Simulation summary

## NaCaC2N [Cm]
PBEsol results
mean atomic volume: 13 Å³ per atom

## Sn2Mo3O8 [R3m]
r2SCAN+rVV10 results
mean atomic volume: 15 Å³ per atom

## RuAsSe [P213]
r²SCAN results
mean atomic volume: 18 Å³ per atom

## NaBa2BrF4 [P4/mmm]
PBE results
mean atomic volume: 23 Å³ per atom

## iron oxyhydroxide [Pca2_1]
r2SCAN+U results
mean atomic volume: 8 Å³ per atom
observed: FeO(OH) (Cmc21): volume = 9.32 Å³/atom (diffraction)

## LiScTe2 [P-3m1]
r2SCAN+rVV10 results
mean atomic volume: 26 Å³ per atom

## NaBa2Te3 [C2/m]
r2SCAN+rVV10 results
mean atomic volume: 42 Å³ per atom

## Sb2O3 [Iba2]
r2SCAN+rVV10 results
mean atomic volume: 16 Å³ per atom
observed: Sb2O3 (Fd-3m): volume = 17.10 Å³/atom (diffraction)

## Sc2CoBe2 [Immm]
r²SCAN results
mean atomic volume: 14 Å³ per atom

## YTi2C2 [P-3m1]
r²SCAN results
mean atomic volume: 15 Å³ per atom

## Y3Sc2Sn3 [P6_3/mcm]
r²SCAN results
mean atomic volume: 26 Å³ per atom

## RaBa2Mn2O8 [R-3m]
PBEsol results
mean atomic volume: 15 Å³ per atom

## NiAl2GeO6 [R3]
r²SCAN results
mean atomic volume: 9 Å³ per atom

## CuInCl4 [P-42c]
r²SCAN results
mean atomic volume: 27 Å³ per atom

## NdTlSb2 [Pmmn], spin-unpolarized
r2SCAN+rVV10 results
mean atomic volume: 31 Å³ per atom

## Ca2BeN2 [C2/m]
r2SCAN+rVV10 results
mean atomic volume: 14 Å³ per atom

## K2Zr(PO4)2 [P-3m1]
r2SCAN+rVV10 results
mean atomic volume: 17 Å³ per atom

## Rb2CuCrCl6 [Fm-3m]
PBE results
mean atomic volume: 24 Å³ per atom

## CaBi3 [Cmcm]
r²SCAN results
mean atomic volume: 32 Å³ per atom

## TaOs2 [I4/mmm]
PBE results
mean atomic volume: 16 Å³ per atom

## NaLaVO4 [P2_1/c]
r2SCAN+U results
mean atomic volume: 14 Å³ per atom

## NaLuO2 [C2/c]
r²SCAN results
mean atomic volume: 13 Å³ per atom

## As2Se2S [Cmc2_1]
HSE06+D3 results
mean atomic volume: 25 Å³ per atom

## ReIr3 [R-3]
r²SCAN results
mean atomic volume: 14 Å³ per atom